With r2SCAN, we obtain for BaPtGe in P213 a mean atomic volume of 26.1 Å³ per atom. Experiment gives it a volume of 25.59 Å³/atom (diffraction).
With r2SCAN, we obtain for Mg2B3C in P-6m2 a mean atomic volume of 8.9 Å³ per atom.
With PBE, we obtain for LaB2C4 in Cmmm a mean atomic volume of 11.6 Å³ per atom.
Calculations on CsSnP in P3m1 with optB88-vdW yield a mean atomic volume of 34.0 Å³ per atom.